[PET-OMAD-S (machine-learned potential)] Ga4SbN3 (space group P-43m): volume = 15.0 Å³/atom
[PBEsol] hexagonal CdTe (space group P63mc) (remark: without LO-TO splitting): top optical phonon = 145 cm-1; vs experiment: CdTe (F-43m): highest zone-centre phonon 141 cm⁻¹ (Raman scattering)